Calculated properties

MACE-MPA-0 (machine-learned potential) predicts that D022 TaAl$_3$ (ε$_{biax}$ = -1% in the (001) plane) has a lowest zone-center optical phonon frequency (negative if imaginary) of 181.2 cm⁻¹.

RPA@r²SCAN gives NbSeS [Pm] (remark: doubtful: the cell and its end members may not have kept one structure) an excess enthalpy over a mechanical mixture of R3m NbSe$_2$ and R3m NbS$_2$ of 3.553 meV per atom.

SevenNet-0 (machine-learned potential) gives MnCu2SnTe3Se [Cm] a K$_0$ of 46 GPa.

PET-OMat-S (machine-learned potential) predicts that tetragonal Pd$_4$AuGaP [P4/mmm, no. 123] has an elastic tensor component C$_{44}$ of 44.73 GPa, a VRH Poisson's ratio of 0.352, a polycrystalline longitudinal elastic wave velocity v$_l$ of 4.437 km s⁻¹, a v$_t$ (polycrystal) of 2.122 km s⁻¹ and a Debye temperature Θ$_D$ from the average sound velocity of 284.4 K.

SevenNet-0 (machine-learned potential) gives Mg3CuGa2Al3 [P-62m] a lowest zone-center optical phonon frequency (negative if imaginary) of 83.76 cm⁻¹.

vdW-DF-cx gives cubic TiNiCuAl [F$\bar{4}$3m, no. 216] (under 8 GPa) an average DOS within approximately ±0.2 eV of the Fermi level of 0.489 states/eV per atom and a ⟨v$_F$⟩ of 3.196 10⁵ m/s.

DFT (PBEsol) gives rhombohedral BaCdS$_2$O$_8$ [R$\bar{3}$, no. 148] an E$_f$ of -1.90 eV/atom.

r²SCAN+D3(BJ) gives YNbO4 [Cmcm] an E$_f$ of -3.29 eV/atom.

DFT (PBEsol) gives antifluorite K2Se [Fm-3m] a Hill shear modulus of 8.75 GPa, an E$_{VRH}$ of 22.49 GPa, an elastic tensor component C$_{11}$ of 30.74 GPa, an elastic tensor component C$_{12}$ of 10.81 GPa, an elastic tensor component C$_{44}$ of 8.02 GPa and a highest zone-center phonon frequency of the computed cell of 152.9 cm⁻¹.

r2SCAN meta-GGA predicts that PdAuCu [I4mm] has a ρ of 13.90 g/cm3, an average nearest-neighbour interatomic distance of 2.608 Å, a cell length a of 2.894 Å, a c-axis lattice parameter of 10.47 Å and a mean bond length between the Cu site and its 12 nearest neighbours of 2.711 Å.

PET-OMAD-S (machine-learned potential) predicts that tetragonal Sc$_2$PSe [P4/mmm, no. 123] has an E$_f$ of -1.68 eV/atom.

PET-MAD-S 1.6 (machine-learned potential) gives cubic TiTaMnNi [F$\bar{4}$3m, no. 216] (ε$_{biax}$ = +0.5% in the (001) plane) a strain energy of 0.041 meV per atom and an average in-plane stress (σ$_{xx}$ + σ$_{yy}$)/2 (tensile > 0) of 0.081 GPa.

r²SCAN0 predicts that triclinic Na$_4$Sn$_2$Se$_3$STe$_2$ [P1, no. 1] has a theoretical smallest direct gap of 3.450 eV.

PBEsol+D3 predicts that monoclinic Sr$_2$SnPbSi [Pm, no. 6] has an average DOS within approximately ±0.2 eV of the Fermi level of 0.407 states/eV per atom.

r²SCANh predicts that trigonal YAgTe$_2$ [P3m1, no. 156] has a theoretical band-gap energy of 1.76 eV.

r2SCAN meta-GGA predicts that rhombohedral Li$_2$MgCdN$_2$ [R3m, no. 160] has an E$_f$ of -0.45 eV/atom.

r²SCAN+D3(BJ)-ATM predicts that triclinic Cs$_3$La$_3$Te$_2$S$_4$ [P1, no. 1] has a ⟨ε$_∞$⟩ of 4.717 and a n$_{avg}$ (long-wavelength limit, mean over directions) of 2.172.

GW (G₀W₀@r²SCAN) predicts that CaO2 [C2/c] (-4.5% biaxial strain in the (001) plane, other dimensions held) has a theoretical band-gap energy of 6.33 eV.

DFT-LDA predicts that monoclinic CrIr$_3$ [P2/m, no. 10] (remark: not the ground state) has a total magnetic moment per atom of 0.00 μB/atom.

optB88-vdW predicts that tetragonal Ta$_3$Mo [P4/nmm, no. 129] has a theoretical band-gap energy of 0.00 eV.

HSE06 hybrid DFT predicts that 2H-AgAlO$_2$ has a volume per atom of 11.0 Å³/atom. Measurements on it find a volume of 11.09 Å³/atom (diffraction).

HSE06 hybrid DFT gives CsCuAlF6 [C2] a total magnetic moment per atom of 0.11 μB/atom.

DFT (PBEsol) predicts that tetragonal LiAgSc$_2$S$_4$ [I$\bar{4}$, no. 82] has a lowest zone-center optical phonon frequency (negative if imaginary) of 48.44 cm⁻¹, a ⟨ε$_∞$⟩ of 5.873, a n$_{avg}$ (long-wavelength limit, mean over directions) of 2.424 and a Δn (n$_e$ − n$_o$) of -0.003.

PET-MAD-S 1.6 (machine-learned potential) gives tetragonal Cu$_2$AlBSe$_4$ [I$\bar{4}$, no. 82] (+3% strain applied along the [001] axis) a strain energy of 3.426 meV per atom and a uniaxial stress σ (positive in tension) of 1.961 GPa.

r²SCAN+D3(BJ) gives monoclinic Y$_2$H$_2$Te$_3$Se [Pm, no. 6] a volume per atom of 28.2 Å³/atom.

rSCAN gives rhombohedral LaYCoNiSe$_6$ [R3, no. 146] a volume per atom of 20.7 Å³/atom.

r2SCAN meta-GGA predicts that rhombohedral Pb$_3$SnSe$_2$Te$_2$ [R3m, no. 160] has an effective mass of electrons of 0.15 m₀.

PET-MAD-S 1.6 (machine-learned potential) gives monoclinic HfTi$_2$Te$_3$H$_6$ [Cm, no. 8] a Hill shear modulus of 34.27 GPa, an E$_{VRH}$ of 88.41 GPa, a highest zone-center phonon frequency of the computed cell of 1334 cm⁻¹, an excess enthalpy over a mechanical mixture of R3m HfTeH$_2$ and R3m TiTeH$_2$ of 2.525 meV per atom, a VRH Poisson's ratio of 0.290 and a polycrystalline longitudinal elastic wave velocity v$_l$ of 4.061 km s⁻¹.

r2SCAN meta-GGA gives GaAlN2 [P4/mmm] (+1.5% uniaxial strain along [100]) an isotropic average of the lattice thermal conductivity tensor at 300 K of 23.50 W/m-K, a 300 K lattice thermal conductivity (LTC) transverse to the c axis of 24.34 W/m-K, a c-axis component of the lattice thermal conductivity tensor at 300 K of 21.81 W/m-K and an isotopically pure lattice thermal conductivity κ$_{pure}$ at 300 K, averaged over x, y and z of 23.65 W/m-K.

r2SCAN meta-GGA predicts that cubic NiSi$_2$ [Fm$\bar{3}$m, no. 225] (under +2.25% shear between [110] and [001]) (remark: without LO-TO splitting) has an ω$_{max}$(Γ) of 343 cm⁻¹.

r2SCAN meta-GGA predicts that Be2PN3 [Cmc21] (remark: without LO-TO splitting) has an ω$_{max}$(Γ) of 1024 cm⁻¹.

r2SCAN meta-GGA gives orthorhombic VPd$_2$ [Immm, no. 71] (-2.4% strain applied along the [001] axis) an average DOS within approximately ±0.2 eV of the Fermi level of 0.806 states/eV per atom, a ⟨v$_F$⟩ of 4.215 10⁵ m/s, a strain energy of 5.056 meV per atom and a uniaxial stress σ (positive in tension) of -4.974 GPa.